Computed values

Te2GeO6 [P2_1/c, No. 14]; SevenNet-l3i5 (machine-learned potential); volume 15.6 Å³/atom; vs experimental value: volume = 14.81 Å³/atom (293 K, diffraction)
3R-MoSSe [R3m]; PBE+rVV10L; computed smallest direct gap 1.612 eV
CuCo(11-20) slab [P-6m2, No. 187], 7.4 Å film; DFT (PBEsol); net moment 0.80 μB/atom
δ-gallium(II) selenide, atomically thin sheet, 4 layers; PBE0@PBE; computed smallest direct gap 2.439 eV; vs experimental value: GaSe (P63mc): band gap = 3.5 eV (film, 1 layer, 77 K, scanning tunnelling spectroscopy)
HfSTe, sheet; DFT (PBE); lattice constant a 3.802 Å; height between the outermost atoms 3.203 Å
rhodium sesquisulfide(0001) slab [R-3c, No. 167], 5.3 Å film; LAK (remark: doubtful: it includes the strain energy of another functional's geometry); surface energy 0.88 J/m2
AlMoSi [P3_212, No. 153]; DFT (PBEsol); energy of formation -0.46 eV/atom
SnSi3Ge4 [R3m, No. 160], In atom occupying a Sn lattice site, 1 in 4; DFT (PBEsol); substitution energy 0.17 eV
rocksalt lithium chloride; RPBE+D3; volume 17.1 Å³/atom; vs experimental value: volume = 17.00 Å³/atom (diffraction)
WVO4 [Cmmm], (010) surface, 13.7 Å film; DFT (PBE); net moment 0.37 μB/atom
TaW2(10-10) slab [P-3m1, No. 164], 15.8 Å film; LDA (VWN); density of states within about 0.2 eV of the Fermi level 0.702 states/eV per atom
HfTiB2 [Pmn21], (100) surface, 9.4 Å film; DFT (PBE); density of states within about 0.2 eV of the Fermi level 0.584 states/eV per atom
zinc(II) oxide(10-10) slab, 11.2 Å film; DFT-LDA (remark: doubtful: it includes the strain energy of another functional's geometry); surface energy 1.11 J/m2
Ni2Ir3(100) slab [C2/m, No. 12], 11.3 Å film; DFT (PBEsol); density of states within about 0.2 eV of the Fermi level 1.463 states/eV per atom
VHfH4 [R-3m, No. 166], neutral Hf antisite on the vanadium site, 24-atom cell, from the pure elements; MACE-MPA-0 (machine-learned potential); defect formation energy -0.95 eV
tungstenite (tungsten disulphide) [P6_3/mmc, No. 194]; DFT (PBEsol) (remark: doubtful: it includes the strain energy of another functional's geometry); energy of formation -0.97 eV/atom; vs experimental value: formation enthalpy = -259.41 kJ/mol (298 K)
Bi4S3Te3 [C2/m], sheet, 2 layers; HSE06 hybrid DFT; electron affinity 4.89 eV
zinc-blende SnC [F-43m], (110) surface, 7.2 Å film, hydrogen-capped; DFT (PBEsol); electron affinity 2.39 eV
Ga3Mg3K2 [R3m, No. 160], neutral missing Mg atom (next to 4 Ga and 4 K), 32-atom cell; AM05; density of states within about 0.4 eV of the Fermi level 0.324 states/eV per atom
Zn2HgS3 [P6_3mc, No. 186]; DFT (PBE); lattice constant a 3.955 Å; lattice constant c 19.71 Å
Ti3Hf(100) slab [Imm2, No. 44], 4.5 Å film; DFT (PBEsol); density of states within about 0.2 eV of the Fermi level 1.750 states/eV per atom
lithium cobalt phosphate(100) slab [I-4, No. 82], 9.5 Å film; DFT (PBEsol); largest spin moment on one atom 2.543 μB
MoGeSi [I4mm]; DFT (PBEsol); density of states within about 0.2 eV of the Fermi level 0.126 states/eV per atom; shear modulus (Hill average) 167.6 GPa; Young's modulus (Hill average) 392.5 GPa; elastic constant C11 378.1 GPa; elastic constant C12 113.7 GPa; elastic constant C13 93.66 GPa
Ge3Si2 [R-3m], neutral Ge-on-Si antisite (next to 4 Ge), 30-atom cell, Ge-rich; DFT (PBEsol); defect formation energy 0.01 eV